DFT results

[DFT-HSE06] CeNF [R-3m] (remark: doubtful): mean electron effective mass = 4.66 electron masses
[DFT-r2SCAN] ordered Hf2Zr0.5Ti0.5N2O3 [No. 8]: lattice constant a = 10.38 Å, lattice constant b = 3.985 Å, lattice constant c = 10.47 Å, density = 7.709 g/cm³, mean distance to the nearest neighbour = 2.052 Å, β of the conventional cell = 90.58 °
[HSE06+D3] SrSb4O6Br2 [I4/mmm]: volume = 18 Å³ per atom
[DFT-r2SCAN] SrSnNb2O6 [R3m], at 4 GPa: density of states within about 0.2 eV of the Fermi level = 0.144 states/eV per atom
[DFT-PBEsol] LuIrAl [No. 189], (0001) in-plane biaxial strain of -1.2%: volume = 18 Å³ per atom
[DFT-r2SCAN] Mg7MnO8 [No. 123]: lattice constant a = 4.233 Å, lattice constant c = 8.470 Å, density = 3.863 g/cm³, mean distance to the nearest neighbour = 2.096 Å, shortest distance from O to its first shell of neighbours = 2.045 Å, longest distance from O to its first shell of neighbours = 2.190 Å
[WC] CdZr2Mo [No. 123] (remark: doubtful: it includes the strain energy of another functional's geometry): formation energy = -0.1 eV per atom
[DFT-r2SCAN] V [No. 229], uniaxial [111] strain of +2.25%: density of states within about 0.2 eV of the Fermi level = 1.706 states/eV per atom, mean Fermi velocity = 4.045 10⁵ m/s, energy relative to the unstrained cell = 1.144 meV/atom, uniaxial stress, positive in tension = 1.504 GPa
[DFT-HSE06] ZnMgAsO4F [No. 15]: volume = 11 Å³ per atom
[DFT-PBEsol] Rb2Sn2PBi [No. 156]: formation energy = -0.3 eV per atom
[PBEsol+DMFT] TiCo2Ge [Pm-3m]: calculated band gap = 0.0 eV
[DFT-r2SCAN] Li2GeO3 [Cmc21]: calculated band gap = 4.4 eV [experimental value: optical gap 6.0 eV]
[MACE-MPA-0 (machine-learned potential)] ordered La2Y2Sn0.5Ge1.5C [No. 38]: formation energy = -0.7 eV per atom
[DFT-PBEsol] MoNiCuAl [No. 99]: volume = 13 Å³ per atom
[DFT-HSE06] TlCuTiSe3 [No. 11], constrained to the TlCuTiTe3 lattice: calculated band gap = 1.1 eV
[r2SCAN+rVV10] ordered WS1.5Se0.5 [No. 8], (100) in-plane biaxial strain of +1.2% (remark: doubtful): mean electron effective mass = 0.47 electron masses
[SevenNet-0 (machine-learned potential)] KPbTa2O6 [No. 225], uniaxial [110] strain of -2%: energy relative to the unstrained cell = 3.201 meV/atom, uniaxial stress, positive in tension = -3.830 GPa
[DFT-PBEsol] anti-CdI2-type Ti2O [No. 164], +1% uniaxial deformation along [0001], cell otherwise fixed: density of states within about 0.2 eV of the Fermi level = 0.372 states/eV per atom, mean Fermi velocity = 3.681 10⁵ m/s, energy relative to the unstrained cell = 1.246 meV/atom, uniaxial stress, positive in tension = 3.562 GPa
[DFT-PBEsol] CoCuO4 [No. 109], constrained to the IrCuO4 lattice: transverse speed of sound in a polycrystal = 3.086 km/s, elastic Debye temperature = 472.8 K
[rVV10] C4Br6 [No. 12]: volume = 29 Å³ per atom
[optB88-vdW] rock-salt HgSe [No. 225], initial space group I4/mmm: volume = 25 Å³ per atom [experimental value: HgSe (F-43m): volume 28.07 Å³/atom (diffraction)]
[BLYP] VMnCoPt [No. 47] (remark: doubtful): calculated band gap = 0.0 eV
[DFT-r2SCAN] Cu2Ge [No. 225]: volume = 15 Å³ per atom
[SevenNet-l3i5 (machine-learned potential)] CuSbF6 [No. 148] (remark: doubtful: it includes the strain energy of another functional's geometry): energy relative to the P3m1 structure = -30.93 meV/atom
[DFT (LDA)] ZrNbI6 [No. 162] (remark: doubtful: it includes the strain energy of another functional's geometry): formation energy = -1.2 eV per atom
[r2SCAN+D3(BJ)] ordered Al0.5Ga0.5S [No. 8]: volume = 22 Å³ per atom
[DFT-r2SCAN] Ti3IrCo2 [No. 164], uniaxial [1-100] strain of +2%: net magnetic moment = 0.4 μB per atom
[PET-MAD-S 1.6 (machine-learned potential)] ordered Cd0.625Hg0.375Se0.75Te0.25 [No. 160]: lowest optical phonon at the zone centre (negative if imaginary) = 13.13 cm⁻¹
[DFT-r2SCAN] BiGaSeO6 [No. 149]: elastic constant C33 = 210.7 GPa, elastic constant C44 = 78.23 GPa, Poisson's ratio (Hill average) = 0.305, longitudinal speed of sound in a polycrystal = 6.082 km/s, transverse speed of sound in a polycrystal = 3.224 km/s, elastic Debye temperature = 467.6 K
[DFT-HSE06] Lu3AlO6 [Cmc21], +3.6% biaxial strain in the (100) plane: lattice constant a = 8.532 Å, lattice constant b = 11.27 Å, lattice constant c = 5.476 Å, density = 8.176 g/cm³, mean distance to the nearest neighbour = 1.997 Å, shortest distance from Lu to its first shell of neighbours = 2.193 Å
[RS-DDH] Sr2OPo [No. 129]: calculated band gap = 2.8 eV
[PET-MAD-S 1.6 (machine-learned potential)] LaAuSb [No. 194]: formation energy = -1.1 eV per atom